Nb₃TaAs₂P₂ [Cm, monoclinic], +2.25% biaxial strain in the (001) plane | r2SCAN meta-GGA | a-axis length: 12.34 angstrom | unit-cell edge length b: 3.468 angstrom | c: 6.688 angstrom | density: 8.129 g/cm³ | ⟨d_NN⟩: 2.571 angstrom | min. P–1NN distance: 2.536 angstrom
Sn₂NiCuAg₄ [Pm, monoclinic], +0.5% uniaxial strain along [100] | r2SCAN meta-GGA | a-axis length: 5.264 angstrom | unit-cell edge length b: 4.516 angstrom | c: 5.772 angstrom | density: 9.597 g/cm³ | ⟨d_NN⟩: 2.687 angstrom | min. Cu–1NN distance: 2.653 angstrom
RhTa₄ [I4/m, tetragonal], +1.5% biaxial strain in the (001) plane | r2SCAN meta-GGA | a-axis length: 7.290 angstrom | c: 3.268 angstrom | density: 15.81 g/cm³ | ⟨d_NN⟩: 2.812 angstrom | min. Ta–1NN distance: 2.812 angstrom | first-shell Ta bond distance (max.): 2.840 angstrom
MnHf₃Sc₃TeSe [P6̄, hexagonal], no spin | DFT (PBEsol) | a-axis length: 7.571 angstrom | c: 3.552 angstrom | density: 8.775 g/cm³ | ⟨d_NN⟩: 2.722 angstrom
SbCl₅ [P6₃/mmc, hexagonal], at 1.5 GPa | HSE06+D3 | a-axis length: 7.198 angstrom | c: 7.722 angstrom | density: 2.866 g/cm³ | ⟨d_NN⟩: 2.303 angstrom | min. Sb–1NN distance: 2.286 angstrom | first-shell Sb bond distance (max.): 2.337 angstrom [experimental value: SbCl5 (hexagonal, P63/mmc) at ambient pressure: a = 7.49, c = 8.01 Å]
beta-V₂O₅, +2% uniaxial strain along [010] | r2SCAN+D3(BJ) | a-axis length: 6.224 angstrom | unit-cell edge length b: 3.620 angstrom | c: 6.945 angstrom | density: 3.861 g/cm³ | ⟨d_NN⟩: 1.706 angstrom | min. O–1NN distance: 1.575 angstrom [experimental value: V2O5 (P21/m): a = 7.102, b = 3.567, c = 6.274 Å (powder X-ray diffraction, on the paper's own axes); unstrained V2O5 (Pmmn): density = 3.352 g/cm³ (295.75 K, pyknometry)]
AuSbTe2 [Cmmm] | DFT (PBEsol) | a-axis length: 5.912 angstrom | unit-cell edge length b: 8.378 angstrom | c: 4.217 angstrom | density: 9.124 g/cm³ | ⟨d_NN⟩: 2.886 angstrom
Ni₆Pd₂Fe [C2/m, monoclinic] | DFT (PBEsol) | a-axis length: 10.75 angstrom | unit-cell edge length b: 3.564 angstrom | c: 5.704 angstrom | density: 9.939 g/cm³ | ⟨d_NN⟩: 2.464 angstrom | conventional unit cell angle β: 108.4 °
C₄H₉N₅ [C2/c, monoclinic] | HSE06+D3 | a-axis length: 16.04 angstrom | unit-cell edge length b: 6.094 angstrom | c: 12.68 angstrom | density: 1.375 g/cm³ | ⟨d_NN⟩: 1.150 angstrom | conventional unit cell angle β: 97.21 °
MoV₂S₂Se₄ [P3m1, trigonal] | r2SCAN+rVV10 | a-axis length: 3.272 angstrom | c: 19.67 angstrom | density: 5.261 g/cm³ | ⟨d_NN⟩: 2.460 angstrom
Zn₄SnSe₅ [I4/mmm, tetragonal], at 5 GPa | r2SCAN meta-GGA | a-axis length: 3.811 angstrom | c: 26.53 angstrom | density: 6.680 g/cm³ | ⟨d_NN⟩: 2.580 angstrom | min. Sn–1NN distance: 2.695 angstrom | first-shell Sn bond distance (max.): 2.783 angstrom
Bi₂GaZr₃Hf₃ [P6̄2m, hexagonal], +1.5% biaxial strain in the (11-20) plane | r2SCAN meta-GGA | a-axis length: 7.687 angstrom | c: 4.047 angstrom | density: 10.54 g/cm³ | ⟨d_NN⟩: 2.862 angstrom | min. Hf–1NN distance: 2.696 angstrom | first-shell Hf bond distance (max.): 3.527 angstrom